Computed values

| Crystal | Symmetry | System | Theory | Volume [Å³/atom] | experimental value |
|---|---|---|---|---|---|
| Ge1 Sb2 Se4 | R3̄m | -1.5% uniaxial strain along [0001] | r2SCAN+rVV10 | 25.4 | - |
| Cs1 Rb1 Te1 | F4̄3m | - | PET-MAD-S 1.6 (machine-learned potential) | 55.8 | - |
| Cd2 Mg2 Se1 Te5 Zn2 | C2 | - | PET-MAD-S 1.6 (machine-learned potential) | 31.1 | - |
| N2 Nb1 Zr1 | Pmma | - | DFT-PBEsol | 11.1 | - |
| Ag2 Au1 Co1 | R3m | - | HSEsol | 15.9 | - |
| As2 P1 S3 Sc6 | C2/m | - | DFT-PBEsol | 18.2 | - |
| Bi1 Ni2 | Fd3̄m | - | SevenNet-0 (machine-learned potential) | 15.8 | - |
| InN | F-43m | -0.8% biaxial strain in the (001) plane | optB88-vdW | 15.9 | unstrained InN (P63mc): volume = 15.39 Å³/atom (diffraction) |